Simulation summary

## orthorhombic Ni2TaScSi2 (Pmn21, No. 31)
DFT-r2SCAN results
average volume per atom: 13.8 Å³/atom

## tetragonal Mn$_2$OF$_2$ (I$\bar{4}$2d, No. 122)
a study of an altermagnet's splitting in HSE06 (with r²SCAN+U's k-mesh correction) results
HSE06 mean altermagnetic band splitting: 0.057 eV

## tetragonal ZnPS$_3$ (P4$_2$, No. 77)
DFT-r2SCAN results
average volume per atom: 28.5 Å³/atom

## CuPS (Pnma)
DFT-HSE06 results
E$_f$: -0.31 eV per atom

## tetragonal Cr$_3$GeN (P4/mbm, No. 127), treated as non-magnetic
DFT-r2SCAN results
density ρ: 7.40 g/cm^3
cohesive energy E$_c$: 3.86 eV per atom
D(E$_F$): 1.046 per eV per atom

## cubic LiI (F$\bar{4}$3m, No. 216)
DFT-HSE06 results
calculated band gap: 5.08 eV
experiment: LiI (Fm-3m): band gap 5.9 eV

## monoclinic K$_2$Ge$_2$TeO$_8$ (C2/m, No. 12)
r²SCAN+rVV10 results
total magnetic moment per atom: 0.00 μB/atom

## L21 SnNi$_2$Mg
DFT-r2SCAN results
average volume per atom: 14.3 Å³/atom
experiment: volume 14.17 Å³/atom (diffraction)

## triclinic Ag$_2$PS$_3$ (P$\bar{1}$, No. 2)
r²SCAN+D4 results
decomposition energy (negative if stable): 23 meV/atom

## Y2Co3Al (P3121)
DFT-r2SCAN results
average volume per atom: 16.7 Å³/atom

## orthorhombic Tc$_3$O$_8$ (Cmmm, No. 65)
DFT-r2SCAN results
average volume per atom: 12.8 Å³/atom

## Sn2Mo3O8 (Cm)
DFT-HSE06 results
calculated smallest direct gap: 2.21 eV

## Ca2GeSiN4 (Cm)
r²SCANh results
E$_f$: -1.05 eV per atom

## monoclinic BaCu$_3$V$_2$O$_{10}$H$_2$ (C2/m, No. 12)
DFT-HSE06 results
calculated smallest direct gap: 3.60 eV

## trigonal PtRb$_2$F$_6$ (P$\bar{3}$m1, No. 164)
DFT-r2SCAN results
average volume per atom: 16.2 Å³/atom

## trigonal Sc$_5$B$_4$N$_3$ (P$\bar{3}$m1, No. 164)
DFT-PBE results
shear modulus: 170 GPa
Young's modulus: 394 GPa

## tetragonal SnCdBaTe$_4$ (I$\bar{4}$, No. 82)
DFT-r2SCAN results
density ρ: 5.29 g/cm^3
decomposition energy (negative if stable): 28 meV/atom
cohesive energy E$_c$: 3.05 eV per atom

## triclinic Ti$_2$ZnMgO$_6$ (P$\bar{1}$, No. 2)
DFT-r2SCAN results
E$_f$: -2.95 eV per atom

## orthorhombic CuNaO$_2$ (Cmcm, No. 63)
DFT-HSE06 results
calculated band gap: 2.45 eV

## cubic RhBiTe (P2$_1$3, No. 198)
DFT-r2SCAN results
density ρ: 10.30 g/cm^3
decomposition energy (negative if stable): -75 meV/atom
cohesive energy E$_c$: 3.75 eV per atom
experiment: RhBiTe (pyrite type): density 10.61 g/cm³ (298 K, X-ray density)

## Zr2VCo3 (R-3m)
DFT-r2SCAN results
density ρ: 7.96 g/cm^3
decomposition energy (negative if stable): 51 meV/atom
cohesive energy E$_c$: 5.25 eV per atom
D(E$_F$): 0.87 per eV per atom

## inverse perovskite PbYb$_3$O
r²SCAN+rVV10 results
average volume per atom: 21.6 Å³/atom
experiment: volume 22.94 Å³/atom (diffraction)

## tetragonal Ga$_{10}$FeLa$_2$ (I4/mmm, No. 139)
DFT-r2SCAN results
maximum local magnetic moment: 2.33 μ_B
saturation magnetization: 0.00 T
absolute DOS spin polarization at E$_F$: 0.0 %
magnetic energy difference ΔE = E$_{other}$ − E$_{FM}$ (lowest-energy other order): -28 meV per magnetic atom

## monoclinic Co$_2$PO$_4$Cl (C2/c, No. 15)
r²SCAN+U results
remark: the magnetic order is undecided
maximum local magnetic moment: 2.61 μ_B
saturation magnetization: 0.00 T
magnetic energy difference ΔE = E$_{other}$ − E$_{FM}$ (lowest-energy other order): -15 meV per magnetic atom